lanthanum aluminum germanide (LaAlGe) (I41md, #109)
functional: GGA-PBEsol
remark: doubtful
mean density of states in a window of roughly ±0.2 eV centred on EF: 0.188 states/eV per atom

cesium rubidium fluoride (CsRb3F4) (Pm-3m, #221)
functional: GGA-PBEsol
speed of sound (shear waves, polycrystal): 1.794 km/s
Debye temperature from elastic constants: 208.7 K

zinc cadmium sulfide (Zn3CdS4) (P-43m, #215)
functional: GGA-PBEsol
GH: 28.41 GPa
isotropic Young's modulus in the Voigt–Reuss–Hill (VRH) scheme: 75.66 GPa
highest phonon frequency at q = 0 for the cell used in the calculation: 320.4 1/cm
ΔE_mix vs. F-43m ZnS and F-43m CdS: 15.13 meV/atom
polycrystalline Poisson's ratio ν (Hill average): 0.331
longitudinal sound speed in the polycrystalline material: 5.043 km/s

Ta-Ti-Ru compound TaTiRu2 (P4/mmm, #123)
functional: GGA-PBEsol
min. optical phonon freq. at Γ (imag. as negative): 128.7 1/cm

Ga2AlP2As (P3m1, #156)
functional: HSE06@PBE
calculated lowest direct band-gap energy E_dir: 2.354 eV

antifluorite Li2Se, under 8 GPa
functional: HSEsol
calculated lowest direct band-gap energy E_dir: 5.125 eV

hexagonal diamond Si (P63/mmc, #194), +1.6% uniaxial strain parallel to [11-20]
functional: HSE
calculated lowest direct band-gap energy E_dir: 1.501 eV
lab value: unstrained Si (diamond, Fd-3m): smallest direct gap = 3.4 eV (approximate)

Mg3ZnO4 (P4/mmm), -0.8% biaxial strain in the (001) plane
functional: HSE
calculated energy gap: 4.47 eV

beryllium zinc sulfide (BeZn3S4) (P-43m, #215)
functional: GGA-PBEsol
longitudinal sound speed in the polycrystalline material: 5.952 km/s
speed of sound (shear waves, polycrystal): 3.233 km/s
Debye temperature from elastic constants: 410.7 K

Sc4Ag3Rh (Im-3m)
functional: LDA
average volume per atom: 17.8 Å^3/atom

CsNiCl3-type CsCdBr3
functional: GGA-PBEsol
calculated lowest direct band-gap energy E_dir: 2.828 eV
lab value: optical gap = 4.1 eV (experimental value quoted from earlier work)

cubic ZnTe, (001) plane strained biaxially by +1%, remaining dimensions unchanged
functional: GGA-PBEsol
average nearest-neighbor distance ⟨dNN⟩: 2.644 Å
shortest center-to-vertex distance in the Te coordination polyhedron: 2.644 Å
longest Te–neighbour distance in the first coordination sphere: 2.644 Å

Ti-Mo compound TiMo2 (I4/mmm, #139)
functional: GGA-PBEsol
formation energy from the elements: -0.17 eV/atom

AlNbRu2 (P4/mmm)
functional: MACE-MPA-0 (machine-learned potential)
bulk modulus K: 262 GPa

ZrSiC2 (R3m, #160), +1.5% uniaxial strain parallel to [0001]
functional: GGA-PBEsol
C44: -21.19 GPa
ΔE vs. the undeformed cell: 2.815 meV/atom
σ_uniaxial (tensile > 0): 4.664 GPa

rock salt TiN, under 2.5 GPa
functional: GGA-PBEsol
remark: without LO-TO splitting
highest-frequency Γ mode without LO–TO splitting: 546 1/cm

ZrHfN2 (R-3m)
functional: LDA
average volume per atom: 11.4 Å^3/atom

zinc blende ZnS, under 10 GPa
functional: Stillinger-Weber (force field)
average volume per atom: 18.4 Å^3/atom
lab value: ZnS (F-43m) at ambient pressure: volume = 19.78 Å³/atom (diffraction)

B2 MgY (Pm-3m, #221)
functional: GGA-PBEsol
resistivity ρ at 300 K: 47.3 μΩ-cm

Pb3STe2 (P-3m1)
functional: PET-OMAD-S (machine-learned potential)
GH: 19.15 GPa
isotropic Young's modulus in the Voigt–Reuss–Hill (VRH) scheme: 50.35 GPa
C11: 71.16 GPa
C12: 24.39 GPa
C13: 40.18 GPa
C33: 55.46 GPa

AlBP2 (R3m, #160), +0.8% uniaxial strain parallel to [0001]
functional: PET-MAD-S 1.6 (machine-learned potential)
average volume per atom: 16.0 Å^3/atom

B2 RuAl (Pm-3m), +1.6% biaxial strain in the (001) plane
functional: GGA-PBEsol
min. optical phonon freq. at Γ (imag. as negative): 306.3 1/cm
phonon-limited basal-plane resistivity at 300 K: 7.267 μΩ-cm
300 K lattice-scattering resistivity along c: 7.047 μΩ-cm
electron-phonon interaction constant lambda: 0.380
electron MFP at 300 K: 8.345 nm
lab value: unstrained RuAl (Pm-3m): resistivity = 14.3 μΩ cm (polycrystal, 300 K, van der Pauw)

In2BAs3 (I-4m2, #119)
functional: GGA-PBEsol
average nearest-neighbor distance ⟨dNN⟩: 2.399 Å
cell length a: 3.913 Å
cell parameter along the c axis: 17.73 Å
In-site bond length averaged over the 4 nearest neighbours: 2.578 Å

alpha-Ti (P63/mmc, #194)
functional: LDA
mean density of states in a window of roughly ±0.2 eV centred on EF: 1.048 states/eV per atom